Simulation summary

Sr2MnSbO6 [I4/m] by r2SCAN+U → volume per atom 12 Å³/atom
scandium(III) selenide [No. 70] by r2SCAN+rVV10 → volume per atom 24 Å³/atom
ZrTe₄ [No. 11] by r2SCAN+rVV10 → volume per atom 34 Å³/atom
Ba₂CdAsP [No. 36] by HSEsol → volume per atom 31 Å³/atom
Ba₄Ta₂O₉ [No. 189] by r2SCANh → volume per atom 17 Å³/atom; vs measured: Ba4Ta2O9 (P63/m): volume 17.83 Å³/atom (diffraction)
MgSi₂₃ [No. 223] by r²SCAN → volume per atom 22 Å³/atom
Y2Cu2Sn [Cmmm] by r²SCAN → volume per atom 21 Å³/atom
ZrRhCu2 [Pmmn] by r2SCAN+rVV10 → volume per atom 14 Å³/atom
Ti₄TaN₅ [No. 87] by r²SCAN → volume per atom 10 Å³/atom
NbVO5 [Pnma] by r²SCAN → volume per atom 16 Å³/atom
La₂ZnO₄ [No. 138] by HSE → volume per atom 14 Å³/atom
double perovskite barium zinc tungstate by HSE → volume per atom 13 Å³/atom; vs measured: volume 13.37 Å³/atom (diffraction)
K₃Al₂(PO₄)₃ [No. 33] by r2SCAN+rVV10 → volume per atom 15 Å³/atom
CrNb(P₂O₇)₂ [No. 1] by r2SCAN+U → volume per atom 13 Å³/atom
HgCd4Te5 [R3m] by r²SCAN → volume per atom 35 Å³/atom
SnWO4 [Pna21] by r²SCAN → volume per atom 14 Å³/atom; vs measured: SnWO4 (Pnna): volume 13.65 Å³/atom (diffraction)
Pd₅Se₈ [No. 216] by r²SCAN → volume per atom 22 Å³/atom
Co3Be2B [Cmcm] by r²SCAN → volume per atom 9 Å³/atom
SbO(AsO₄) [No. 19] by HSE → volume per atom 14 Å³/atom; vs measured: volume 14.04 Å³/atom (diffraction)
Ba₃Ge₂B₆O₁₆ [No. 2] by r²SCAN → volume per atom 12 Å³/atom; vs measured: volume 11.74 Å³/atom (293 K, diffraction)
Hf₂(CN₂)N₂ [No. 164] by r²SCAN → volume per atom 12 Å³/atom
ilmenite-type zinc metastannate [No. 148] by rev-vdW-DF2 → volume per atom 12 Å³/atom
TiSn₂O₄ [No. 135] by r2SCAN+U → volume per atom 15 Å³/atom
Pt₄Si [No. 129] by r2SCAN+rVV10 → volume per atom 15 Å³/atom
TiIn3 [I4/mmm] by r²SCAN → volume per atom 21 Å³/atom
Nb₄GaGeC₂ [No. 187] by r²SCAN → volume per atom 14 Å³/atom
Hf₅Bi₄ [No. 193] by r2SCAN+rVV10 → volume per atom 23 Å³/atom
shandite-type Rh₃Sn₂S₂, spin polarization neglected by r²SCAN → volume per atom 18 Å³/atom
Ca2ZnGa7 [P-4m2] by r²SCAN → volume per atom 19 Å³/atom
BaAg2GeTe4 [I222] by HSE → volume per atom 33 Å³/atom
Mn₂Co [No. 63] by r²SCAN → volume per atom 12 Å³/atom
Ba₃Pd₂Hg₃ [No. 63] by r²SCAN → volume per atom 30 Å³/atom